First-principles data

We ran r2SCAN+rVV10 on NaBaRh (space group Cmcm) and found that its computed bandgap energy is 0.00 eV.
We ran HSE06 hybrid DFT on SrCu₂O₂ (space group I4₁/amd) and found that its computed bandgap energy is 3.19 eV. Experimentally, it has a band gap of 3.3 eV (298 K).
When ArThSn₂O₄ (space group P4/mmm) is calculated with r2SCAN+rVV10, the computed bandgap energy is 2.41 eV.
When Ba₂PmNbO₆ (space group I4/m) is calculated with HSE06 hybrid DFT (remark: 4f levels left out), the computed bandgap energy is 4.65 eV.
When Na2S2O7 (space group Fmm2) is calculated with HSE06 hybrid DFT, the computed bandgap energy is 6.89 eV.
When beta-plumbous fluoride is calculated with HSE06 hybrid DFT, the computed bandgap energy is 5.71 eV. Experiment gives it a band gap of 5.0 eV (cubic).
When sulvanite-type copper tantalum telluride is calculated with HSE06 hybrid DFT, the computed bandgap energy is 1.79 eV.
We ran DD-RSH-CAM on Ca2BeN2 (space group I4/mmm) and found that its computed bandgap energy is 2.49 eV.
We ran HSE06 hybrid DFT on Ti₂SeS₅ (space group Pm) and found that its computed bandgap energy is 1.09 eV.
We ran HSE06 hybrid DFT on Bi₂GaAlO₆ (space group Pm) and found that its computed bandgap energy is 3.22 eV.
When HfVN (space group P4/nmm) is calculated with r2SCAN meta-GGA, the computed bandgap energy is 0.00 eV.
When alpha-antimony dioxide is calculated with HSE06 hybrid DFT, the computed bandgap energy is 3.35 eV. Experiment gives it a band gap of 3.26 eV (powder, UV-vis absorption at room temperature).
When Cr₂MnFe₂B₂ (space group Cmmm) is calculated with r2SCAN meta-GGA, the computed bandgap energy is 0.00 eV.
We ran DFT (PBE) on P (space group P6/mmm) and found that its computed bandgap energy is 0.00 eV. Experimentally, P (black phosphorus (orthorhombic), Cmce) has a band gap of 0.33 eV (4.4 K, scanning tunneling spectroscopy).
We ran r2SCANh on Cu₂GaAlSe₄ (space group I-4) and found that its computed bandgap energy is 1.71 eV. In the lab, CuAl0.5Ga0.5Se2 (alloy) shows a band gap of 2.21 eV (single crystal, 10 K, from A exciton series, wavelength-modulated reflectivity).
When LiLa2NbO6 (space group P21/c) is calculated with DFT (PBE), the computed bandgap energy is 3.45 eV.